Computed values

Task: estimate the GGA-PBEsol result for the molybdenum iron cobalt boride Mo$_3$Fe$_2$CoB$_3$ (space group Amm2).
Answer: magnetic moment 0.30 μB/atom

Task: estimate the GGA-PBEsol result for the (111) surface of Cu2O (space group Pn-3m) (9.8 Å film).
Answer: electron affinity 4.35 eV
In experiments on Cu2O (cuprite, Pn-3m), the electron affinity is 3.1 eV (300 K, approximate).

Q: What does MACE-MPA-0+D3(BJ) (machine-learned potential) give for the (110) surface of ZrSiO4 (space group F-43m) (8.8 Å film)?
A: The surface energy is 1.30 J/m2.

Task: estimate the PET-OMat-S (machine-learned potential) result for lead incorporated on the indium sublattice in indium gallium telluride InGaTe$_2$ (space group R$\bar{3}$m) (on 1 of 7 sublattice sites).
Answer: substitution energy -0.03 eV

Task: estimate the PET-MAD-S 1.6 (machine-learned potential) result for the (100) face of gold bismuth telluride AuBiTe$_4$ (space group P2/m) (17.6 Å slab).
Answer: surface energy 0.21 J/m2

Q: What does PET-MAD-S 1.6 (machine-learned potential) give for Al$_2$InGa$_3$AsN$_5$ (space group P3)?
A: The volume is 13.1 Å³/atom.

Task: estimate the DFT-LDA result for the manganese ruthenium arsenide MnRuAs (space group P$\bar{6}$2m) (remark: doubtful: it includes the strain energy of another functional's geometry).
Answer: formation energy 0.01 eV/atom

Task: estimate the WC result for a neutral Ge vacancy (V_Ge) (site 2 of 2) in ordered Ba0.5Sr0.5Rh2Ge2 (space group #12) (30 atoms per supercell, pure elements as reference) (remark: doubtful: it includes the strain energy of another functional's geometry).
Answer: formation energy 2.91 eV

Task: estimate the GGA-PBE result for calcium incorporated on the scandium sublattice (site 2 of 3) in scandium yttrium nitride ScYN$_2$ (space group P3m1) (on 1 of 9 sublattice sites).
Answer: substitution energy 2.87 eV

Q: What does PBE+D3(BJ) give for 1T-titanium disulfide (space group P$\bar{3}$m1) (biaxially strained by +3% in the (0001) plane)?
A: The density of states within about 0.4 eV of the Fermi level is 0.214 states/eV per atom.

Q: What does SevenNet-0 (machine-learned potential) give for B20 manganese monosilicide (space group P2$_1$3)?
A: The volume is 11.6 Å³/atom.
In the lab, it shows a volume of 11.82 Å³/atom (diffraction).

Task: estimate the PBEsol+D3(BJ) result for Ga$_2$AsI (space group Cm) (remark: doubtful: it includes the strain energy of another functional's geometry).
Answer: formation energy -0.20 eV/atom

Task: estimate the MACE-MPA-0+D3(BJ) (machine-learned potential) result for the scandium indium oxide ScInO$_3$ (space group R3c).
Answer: elastic constant C44 74.11 GPa, Poisson's ratio (Hill average) 0.311, longitudinal speed of sound in a polycrystal 6.929 km/s, transverse speed of sound in a polycrystal 3.628 km/s and elastic Debye temperature 522.1 K

Q: What does revPBE give for NiTeSe (space group P3m1)?
A: The formation energy is -0.14 eV/atom.

Q: What does PET-OMat-S (machine-learned potential) give for Ge$_2$Se$_3$S (space group C2)?
A: The bulk modulus is 16 GPa.

Q: What does HSE06@PBE give for the (11-20) surface of KBiS2 (space group R-3m) (8.3 Å film)?
A: The calculated smallest direct gap is 2.747 eV.
Measurements on bulk KBiS2 (alloy, Fm-3m) find a band gap of 1.23 eV (diffuse reflectance).

Task: estimate the DFT-LDA result for a sheet of TlGaSeTe (space group R3m) (2 layers) (remark: doubtful).
Answer: ionization potential 4.21 eV

Q: What does r²SCAN give for SiGe (space group R3m)?
A: The calculated widest gap near the Fermi level is 0.683 eV and the calculated gap between filled and empty levels is 0.683 eV.
Measurements on Si0.5Ge0.5 (alloy, amorphous) find an optical gap of 1.43 eV (film, hydrogenated a-Si,Ge:H, about 50 at.% Ge, magnetron sputtered, Tauc plot).

Q: What does PET-OMAD-S (machine-learned potential) give for the (010) surface of Mg2Zn2STe3 (space group Cm) (4.3 Å film)?
A: The surface energy is 0.27 J/m2.

Task: estimate the PET-OMat-S (machine-learned potential) result for neutral sulfur on the tin site in a sheet of SnS$_2$ (tin disulfide) (Sn-rich limit, 36-atom supercell).
Answer: formation energy 3.62 eV

Q: What does HSE06@PBE give for 3C-silicon carbide (space group F$\bar{4}$3m)?
A: The calculated band gap is 2.26 eV.
Experiment gives it a band gap of 2.2 eV (β (cubic, diamond-type)).

Task: estimate the GGA-PBEsol result for the (100) facet of BeZnSnGeP4 (space group #82) (thickness t = 8.1 Å).
Answer: surface energy 1.02 J/m2

Q: What does r²SCAN give for a neutral germanium vacancy (site 1 of 2) in Ge$_3$SiO$_8$ (space group C2/m) (supercell size: 48 atoms, reference: pure elements)?
A: The formation energy is 11.96 eV.

Task: estimate the r2SCAN+rVV10 result for the (010) face of NiSi (nickel monosilicide) (space group Pmmn) (8.1 Å slab).
Answer: density of states within about 0.2 eV of the Fermi level 0.287 states/eV per atom

Task: estimate the GGA-PBE result for silver incorporated on the strontium sublattice in SrPb$_3$S$_2$Se$_2$ (space group R$\bar{3}$m) (on 1 of 4 sublattice sites).
Answer: substitution energy 4.62 eV

Task: estimate the optB88-vdW result for the zirconium tin selenide ZrSnSe$_4$ (space group P2/m).
Answer: volume 27.1 Å³/atom

Q: What does DFT-LDA give for graphite (C) (space group P63/mmc) (remark: doubtful: the pseudopotential, basis or grid may have caused an error)?
A: The volume is 8.3 Å³/atom.
Experiment gives it a volume of 8.82 Å³/atom (diffraction).

Task: estimate the DFT-LDA result for lead incorporated on the titanium sublattice (site 3 of 3) in hafnium titanium nitride HfTi$_5$N$_6$ (space group P2/m) (10% Pb-doped).
Answer: density of states within about 0.4 eV of the Fermi level 0.389 states/eV per atom

Q: What does HSE give for the (110) face of lead cadmium telluride Pb$_4$CdTe$_5$ (space group I4/m) (21.2 Å slab)?
A: The electron affinity is 3.85 eV.

Q: What does PET-OMat-S (machine-learned potential) give for the V_W[0] defect (6-fold site) in HfNbW2C3 (space group No. 160) (28 atoms per supercell, pure elements as reference)?
A: The formation energy is 2.89 eV.

Task: estimate the DFT-LDA result for TiSnSe4 (space group C2/m).
Answer: volume 22.6 Å³/atom

Q: What does r²SCAN give for hafnon (hafnium silicate)?
A: The volume is 10.8 Å³/atom.
Experimentally, it has a volume of 10.73 Å³/atom (diffraction).